Calculated properties

compound, space group, system, method, remark, result, measured
ordered AlP0.5As0.375Sb0.125, P3m1, -2.25% uniaxial strain along [11-20], HSE06, -, V/N 22.1 Å³/atom, -
NiRu2, P-3m1, -, PBEsol, -, elastic Debye temperature θ_D 508.5 K, -
Ba2AuP, Fm-3m, -, r2SCAN, -, V/N 30.5 Å³/atom, -
Hf3TeSe2H3I3, Cm, -, rVV10, doubtful, electron band mass 0.59 m_e, -
ScHfSnN, P6_3mc, -, optB88-vdW, doubtful: it includes the strain energy of another functional's geometry, enthalpy of formation -1.31 eV per atom, -
ordered InAs0.25P0.75, Pm-3m, +2% uniaxial strain along [110], PET-OMat-S (machine-learned potential), -, strain energy E_s 1.911 meV per atom; uniaxial stress (tension positive) 1.363 GPa, -
NbRhCu, I4mm, -, PBEsol, -, "basal-plane ρλ 12.56 10⁻¹⁶ Ω m²; bulk resistivity × MFP, c direction 12.27 10⁻¹⁶ Ω m²", -
TaTiMo4, P-3m1, -, r2SCAN, -, bulk resistivity at room temperature 10.4 μΩ-cm, -
LaPtP, P-6m2, -, PBEsol, -, "near-Fermi-level density of states (DOS, window half-width ≈ 0.2 eV) 0.418 states/eV per atom; mean magnitude of the group velocity on the Fermi surface 3.303 10⁵ m/s; G_VRH 48.53 GPa; polycrystalline Young's modulus (Hill) 129.0 GPa; stiffness matrix element C11 220.2 GPa; stiffness matrix element C12 133.9 GPa", -
L12 AuPd3, Pm-3m, -, r2SCAN, -, lowest zone-centre optic mode frequency (negative when imaginary) 121.6 cm^-1, -
ordered Zr0.5Ti0.5Te2, C2/m, +2.4% uniaxial strain along [100], rev-vdW-DF2, -, "near-Fermi-level density of states (DOS, window half-width ≈ 0.2 eV) 0.415 states/eV per atom", -
YCuMnGe2, I-4m2, -0.75% uniaxial strain along [110], MACE-MPA-0 (machine-learned potential), -, V/N 17.4 Å³/atom, -
Na2Ga2O2SSe, Pm, -, HISS, -, calculated direct band gap 4.106 eV, -
BaMg2O3, Immm, at 12 GPa, r2SCAN+D3(BJ), -, lowest zone-centre optic mode frequency (negative when imaginary) 140.6 cm^-1; average high-frequency dielectric constant 3.572; n_∞ (orientational average) 1.890, -
Sr2Sc3InO8, Cm, +0.75% biaxial strain in the (100) plane, HSE06, -, calculated VBM–CBM gap 4.78 eV, -
CaScTiPt2, I-4m2, -, PBEsol, -, enthalpy of formation -0.85 eV per atom, -
Sc2HfPt2, P-3m1, -, PET-MAD-S 1.6 (machine-learned potential), -, G_VRH 49.27 GPa; polycrystalline Young's modulus (Hill) 130.8 GPa; stiffness matrix element C11 199.4 GPa; stiffness matrix element C12 102.2 GPa; stiffness matrix element C13 93.87 GPa; stiffness matrix element C33 162.4 GPa, -
TiMoGe2Si2, Amm2, -1% uniaxial strain along [001], CHGNet 0.3.0 (machine-learned potential), -, lowest zone-centre optic mode frequency (negative when imaginary) -55.63 cm^-1, -
AlBNP, Pmc21, -, HSE12s, -, calculated direct band gap 1.891 eV, -
ordered W0.375Mo0.625, Im-3m, -, PBEsol, -, bulk resistivity at room temperature 5.8 μΩ-cm, -
La3Cd2, I4/mmm, -, HSE06, -, enthalpy of formation -0.30 eV per atom, -
SrAg2S2, P-3m1, -, r2SCAN, -, stiffness matrix element C13 41.40 GPa; stiffness matrix element C33 96.17 GPa; stiffness matrix element C44 23.07 GPa; Voigt-Reuss-Hill Poisson ratio ν_VRH 0.315; polycrystalline longitudinal elastic wave velocity v_l 4.165 km/s; isotropic aggregate V_S 2.164 km/s, -
MgO2, Pa-3, -1.5% biaxial strain in the (001) plane, RS-DDH, -, calculated direct band gap 8.366 eV, "MgO2 (Pa-3): optical gap 4.41 eV (nanostructure, UV-Vis absorption)"
RhAl3, Pm-3n, -, SOGGA11, -, enthalpy of formation -0.62 eV per atom, -
L21 CrCo2Al, -, +1% biaxial strain in the (001) plane, optB88-vdW, -, V/N 11.6 Å³/atom, -
Sc3BSn, Pm-3m, -, PET-OMAD-S (machine-learned potential), -, V/N 19.5 Å³/atom, volume 19.10 Å³/atom (diffraction)
InAl2NAs2, Imm2, -, PET-MAD-S 1.6 (machine-learned potential), -, lowest zone-centre optic mode frequency (negative when imaginary) 97.39 cm^-1, -
IrInS, Pmn2_1, -, LDA, -, calculated direct band gap 0.780 eV, -
Rb2LuAgCl6, Fm-3m, -, SCAN0, -, calculated VBM–CBM gap 6.16 eV, -
Hf2NbC3, P-3m1, -0.8% uniaxial strain along [0001], AM05, -, "near-Fermi-level density of states (DOS, window half-width ≈ 0.2 eV) 0.269 states/eV per atom", -
HfZr2Cu, P4/mmm, +0.8% biaxial strain in the (001) plane, PET-OMat-S (machine-learned potential), -, strain energy E_s 1.143 meV per atom; mean in-plane stress σ_∥ (positive = tensile) 1.144 GPa, -
LiCu2VSe2S2, P2, -, PBEsol, -, V/N 21.8 Å³/atom, -